DFT results

Within r²SCAN+U, VRuO5 in P4/n is found to have a largest atom-resolved magnetic moment of 1.18 μ_B, a magnetisation μ0M of 0.00 T and an E(lowest non-FM order) − E(FM) of -180 meV per magnetic atom.
Within r2SCAN, RhRu3Ge4 in R3 is found to have a largest atom-resolved magnetic moment of 0.27 μ_B, a magnetisation μ0M of 0.10 T, a Fermi-level spin polarization magnitude of 82 % and an E(lowest non-FM order) − E(FM) of 8.4 meV per magnetic atom.
Within r2SCAN, Al2Fe3Ag5S10 in Pm is found to have a largest atom-resolved magnetic moment of 3.44 μ_B, a magnetisation μ0M of 0.00 T and an E(lowest non-FM order) − E(FM) of -407 meV per magnetic atom.
MnCuNaTe2 in R3m was studied in r2SCAN, where its largest atom-resolved magnetic moment equals 4.20 μ_B, its magnetisation μ0M equals 0.00 T and its E(lowest non-FM order) − E(FM) equals -79 meV per magnetic atom.
Na2AgCuF6 in P21/c was studied in r2SCAN, where its largest atom-resolved magnetic moment equals 1.08 μ_B, its magnetisation μ0M equals 0.00 T and its E(lowest non-FM order) − E(FM) equals -15 meV per magnetic atom.
In experiments on Ba2MnTeO6 (Fm-3m), the ordered moment is 4.34 μB (for Mn, 2.1 K, neutron powder diffraction). Within r2SCAN, Ba2MnTeO6 in Fm-3m is found to have a largest atom-resolved magnetic moment of 4.13 μ_B, a magnetisation μ0M of 0.00 T and an E(lowest non-FM order) − E(FM) of -52 meV per magnetic atom.
Li2MnAgP2 in P-4m2 was studied in r2SCAN, where its largest atom-resolved magnetic moment equals 3.86 μ_B, its magnetisation μ0M equals 0.47 T, its Fermi-level spin polarization magnitude equals 100 % and its E(lowest non-FM order) − E(FM) equals 48 meV per magnetic atom.
Within LDA, Co2Cr3AsN in Fd-3m (remark: the magnetic order is undecided) is found to have a largest atom-resolved magnetic moment of 0.72 μ_B, a magnetisation μ0M of 0.00 T, a Fermi-level spin polarization magnitude of 0.0 % and an E(lowest non-FM order) − E(FM) of 0.0 meV per magnetic atom.
Within r2SCAN, Lu2Co3Be14 in R-3m is found to have a largest atom-resolved magnetic moment of 0.44 μ_B, a magnetisation μ0M of 0.08 T, a Fermi-level spin polarization magnitude of 3 % and an E(lowest non-FM order) − E(FM) of 5 meV per magnetic atom.
OsAgO3 in C2/m was studied in r2SCAN, where its largest atom-resolved magnetic moment equals 1.14 μ_B and its magnetisation μ0M equals 0.00 T.
CoFeTi2Sb2 in I-42d was studied in PBE, where its largest atom-resolved magnetic moment equals 1.05 μ_B, its magnetisation μ0M equals 0.11 T, its Fermi-level spin polarization magnitude equals 73 % and its E(lowest non-FM order) − E(FM) equals 12 meV per magnetic atom.
Within r²SCAN+U, MoUCa2O6 in P21/c is found to have a largest atom-resolved magnetic moment of 1.71 μ_B, a magnetisation μ0M of 0.35 T and an E(lowest non-FM order) − E(FM) of 3 meV per magnetic atom.
silver hexachlororhenate in R-3 was studied in HSE06+D3, where its largest atom-resolved magnetic moment equals 1.84 μ_B, its magnetisation μ0M equals 0.00 T and its E(lowest non-FM order) − E(FM) equals -13 meV per magnetic atom.
Within r²SCAN+U, CoZnCsF6 in Imma is found to have a largest atom-resolved magnetic moment of 3.13 μ_B, a magnetisation μ0M of 0.00 T and an E(lowest non-FM order) − E(FM) of -30 meV per magnetic atom.
FeMnRbS3 in C2221 was studied in r2SCAN, where its largest atom-resolved magnetic moment equals 3.57 μ_B, its magnetisation μ0M equals 0.00 T and its E(lowest non-FM order) − E(FM) equals -571 meV per magnetic atom.
Mn5H2F8 in I41md was studied in r²SCAN+U, where its largest atom-resolved magnetic moment equals 4.25 μ_B, its magnetisation μ0M equals 0.00 T and its E(lowest non-FM order) − E(FM) equals -29 meV per magnetic atom.
CoNa2Se2 in Ibam was studied in r²SCAN+rVV10, where its largest atom-resolved magnetic moment equals 2.21 μ_B, its magnetisation μ0M equals 0.00 T and its E(lowest non-FM order) − E(FM) equals -126 meV per magnetic atom.
Ta3U in Fm-3m was studied in r2SCAN, where its largest atom-resolved magnetic moment equals 1.24 μ_B, its magnetisation μ0M equals 0.00 T, its Fermi-level spin polarization magnitude equals 0.0 % and its E(lowest non-FM order) − E(FM) equals -21 meV per magnetic atom.
FeTlO2 in R-3m was studied in r2SCAN, where its largest atom-resolved magnetic moment equals 3.87 μ_B, its magnetisation μ0M equals 0.00 T, its Fermi-level spin polarization magnitude equals 0.0 % and its E(lowest non-FM order) − E(FM) equals -68.9 meV per magnetic atom.
TaCr2O6 in P21 was studied in HSE06+D3, where its largest atom-resolved magnetic moment equals 2.33 μ_B, its magnetisation μ0M equals 0.00 T and its E(lowest non-FM order) − E(FM) equals -2 meV per magnetic atom.
GaCrO3 in R3c was studied in r²SCAN+U, where its largest atom-resolved magnetic moment equals 2.47 μ_B, its magnetisation μ0M equals 0.72 T and its E(lowest non-FM order) − E(FM) equals 6 meV per magnetic atom.
SnCrCs2Cl6 in I4/mmm was studied in r2SCAN, where its largest atom-resolved magnetic moment equals 3.46 μ_B, its magnetisation μ0M equals 0.16 T, its Fermi-level spin polarization magnitude equals 100 % and its E(lowest non-FM order) − E(FM) equals 4.2 meV per magnetic atom.
Pt2NiV3 in P4/mmm was studied in r2SCAN, where its largest atom-resolved magnetic moment equals 1.01 μ_B, its magnetisation μ0M equals 0.00 T, its Fermi-level spin polarization magnitude equals 0.0 % and its E(lowest non-FM order) − E(FM) equals -33 meV per magnetic atom.
Ga4Cr2Lu in I4/mmm was studied in r2SCAN, where its largest atom-resolved magnetic moment equals 3.08 μ_B, its magnetisation μ0M equals 0.00 T, its Fermi-level spin polarization magnitude equals 0.0 % and its E(lowest non-FM order) − E(FM) equals -182 meV per magnetic atom.